| Formula | Space group | System | Method | Volume [Å³ per atom] | experimental value |
|---|---|---|---|---|---|
| orthorhombic Nb2GaScO8 | #21 | - | r²SCAN | 12.8 | - |
| tetragonal BeLaSbO | #129 | - | MACE-MPA-0 (machine-learned potential) | 19.8 | - |
| rhombohedral Al2PSb | #160 | P = 2 GPa | MACE-MPA-0 (machine-learned potential) | 24.1 | - |
| In4NAs3 | Pmm2 | -2% biaxial strain in the (010) plane | DFT-LDA | 23.2 | - |
| trigonal Si4Ge3Sn | #156 | - | GGA-PBEsol | 22.7 | - |
| Fe3CoB2 | Fmm2 | - | PET-OMat-S (machine-learned potential) | 9.0 | - |
| tetragonal AlCu2Ag2 | #107 | under biaxial strain of -2.4% in the (001) plane | GGA-PBEsol | 14.1 | - |
| CaZn2P2 | P-3m1 | +2% biaxial strain in the (0001) plane | DFT-LDA | 18.5 | unstrained CaZn2P2 (P-3m1): volume 19.31 Å³/atom (diffraction) |
| cubic NbKO3 | - | under biaxial strain of +2.25% in the (001) plane | GGA-PBE | 13.6 | unstrained NbKO3 (P4mm): volume 12.98 Å³/atom (diffraction) |
| Pb2ZnSe2Te | Immm | - | GGA-PBE | 27.9 | - |
| Sc3InN4 | R-3m | - | r²SCAN | 11.7 | - |
| cubic perovskite MgNaF3 | - | - | PET-MAD-S 1.6 (machine-learned potential) | 11.7 | MgNaF3 (Pnma): volume 11.18 Å³/atom (150 K, diffraction) |
| orthorhombic Rh2ReYSi2 | #65 | - | optB88-vdW | 16.6 | - |
| tetragonal CdAg2SiSe4 | #82 | - | MACE-MPA-0 (machine-learned potential) | 26.6 | - |
| hexagonal Na6PBi | #187 | - | r²SCAN | 26.8 | - |
| ScBN2 | P-6m2 | - | DFT-LDA | 10.4 | - |